Computed values

lithium potassium tungstate (KLiWO4) [I-4, #82] by DFT (PBEsol) → εs 5.7
K2Sn2Se5S [P1, #1] by DFT (PBEsol) (remark: doubtful) → εs 13.1
Li6PO5Br [F-43m, #216] by SOGGA → εs 9.9
KAsF6 [R-3], +3% uniaxial strain along [0001] by DFT (r2SCAN) → εs 5.6
Ga4Te3Se3 [P1, #1], at 4 GPa by DFT (r2SCAN) → εs 11.9
orthorhombic perovskite yttrium indium oxide, -1.6% (010) biaxial strain by DFT (PBEsol) → εs 22.3; vs experiment: unstrained YInO3 (P63cm): static permittivity = 10 (295 K, impedance spectroscopy)
Ra2ZrTiO6 [Fm-3m, #225] by DFT (PBEsol) (remark: doubtful: two programs disagree under PBEsol) → εs 415.4
rubidium hydride (RbH) [P6_3/mmc, #194] by r²SCAN+D4 → εs 6.7
Ac2PH2Br [P-3m1, #164] by DFT (r2SCAN) → εs 15.3
Ag2Al2S3Te [C2, #5] by DFT (r2SCAN) → εs 8.4
LiIrSe2 [R-3m, #166], -3% (11-20) biaxial strain by DFT (r2SCAN) (remark: doubtful) → εs 30.4
In2Al3As3P2 [Imm2, #44], at 4 GPa by DFT (PBEsol) (remark: doubtful) → εs 12.2
BaSr3Bi2In2S10 [Cm, #8] by DFT (PBEsol) → εs 23.0
Ca2ZnTe3 [P-3m1, #164] by DFT (PBEsol) (remark: doubtful: two programs disagree under PBEsol) → εs 29.2
RbKAgAs [P21/m] by r²SCAN+D3(BJ)-ATM → εs 10.1
KNaBa2Br6 [R3, #146] by DFT (r2SCAN) → εs 5.8
Cs2AgAs [Cmcm], +4.5% biaxial strain in the (001) plane, other dimensions held by DFT (PBEsol) (remark: doubtful) → εs 14.8
Na2In2Se3Te [C2, #5] by r²SCAN+D3(BJ)-ATM → εs 8.3
Mg4Se3Te [R3m, #160] by DFT (PBEsol) → εs 7.6
CaHgI2 [R-3m, #166] by DFT-LDA → εs 6.6
lithium hydrogen sulfide (LiHS) [Ama2, #40] by DFT-LDA → εs 6.3
Na3TaSe4 [I-42m, #121] by r²SCAN+D3(BJ)-ATM → εs 5.9
Li2SrS2 [P-3m1, #164] by DFT (PBEsol) → εs 9.2
strontium stannate (SrSnO3) [Cmcm, #63], +1.6% [100] uniaxial strain by DFT (PBEsol) → εs 13.3; vs experiment: unstrained SrSnO3 (perovskite, Pnma): static permittivity = 18 (ceramic, 293 K, at 1 MHz)
chalcopyrite ZnGeP2 [I-42d] by DFT (PBEsol) (remark: doubtful) → εs 13.8; vs experiment: static permittivity = 11.48 (chalcopyrite)
titanite-type CaGe2O5 [C2/c, #15], -2% (001) biaxial strain by DFT (r2SCAN) → εs 11.3; vs experiment: unstrained CaGe2O5 (phase not stated): static permittivity = 10.9 (ceramic, at 10 GHz)
BaZnSbH [P3m1, #156] by DFT (PBEsol) (remark: doubtful) → εs 17.3
ZrGe3Si2N8 [R-3m, #166] by DFT (PBEsol) (remark: doubtful) → εs 45.2
zinc-blende cadmium sulphide by DFT (PBEsol) (remark: doubtful) → εs 9.9; vs experiment: CdS (wurtzite, P63mc): static permittivity = 9.12 (one of two values listed)
KClF6 [R-3, #148], +1.5% [11-20] uniaxial strain by r²SCAN+D3(BJ) → εs 10.6
lithium niobite (LiNbO2), uniaxial ε_[11-20] = -3%, ε⊥ = 0 by DFT (r2SCAN) → εs 13.9
MgZn3S4 [P-4m2, #115], in the CdZn3S4 lattice by DFT (r2SCAN) → εs 8.3